Computed values

| compound | space group | method | remark | net moment [μB/atom] | expt. |
|---|---|---|---|---|---|
| Mn3B4 | Immm | BEEF-vdW | - | 0.32 | - |
| europium(III) phosphate | P2$_{1}$/c | revPBE | - | 1.00 | - |
| manganese tetraboride | P2$_{1}$/c | vdW-DF3-opt2 | - | 0.00 | - |
| neodymium orthoferrite perovskite | - | GGA-PBE | in its own antiferromagnetic order; 4f moments left out | 0.00 | - |
| Heusler Ni$_{2}$TiSn | - | rev-vdW-DF2 | - | 0.00 | - |
| K2Mn(SO4)2·2H2O | P-1 | GGA-PBE | in its own antiferromagnetic order | 0.00 | - |
| vuorelainenite (MnV$_{2}$O$_{4}$) | - | PBE+U | in its own antiferromagnetic order | 0.00 | saturation moment per atom = 0.293 μB (spinel, 4 K) |
| millerite (nickel monosulfide) | R3m | AM05 | - | 0.00 | - |
| spinel CuRh$_{2}$S$_{4}$ | - | vdW-DF-cx | - | 0.00 | - |
| lacunar spinel GaNb$_{4}$S$_{8}$ | - | LAK | - | 0.08 | - |
| L21 Cu$_{2}$MnIn | - | PBE+D3 | - | 0.92 | saturation moment per atom = 1 μB (moment per Mn) |
| D022 VPt$_{3}$ | I4/mmm | B3LYP | - | 0.33 | saturation moment per atom = 0.025 μB (4.2 K, high-field magnetization to 150 kOe) |
| rock salt nickel(II) oxide | - | PBE+D3 | D3 may have made this false; in its own antiferromagnetic order | 0.00 | - |
| C15 HfV2 | Fd-3m | r²SCAN | in its own antiferromagnetic order | 0.00 | - |
| Sc$_{5}$Ga$_{3}$ | P6$_{3}$/mcm | RPBE | - | 0.00 | - |
| 1T-CrTe2 | P-3m1 | HSE06+D3 | D3 may have made this false; in its own antiferromagnetic order | 0.00 | saturation moment per atom = 0.7 μB (magnetisation) |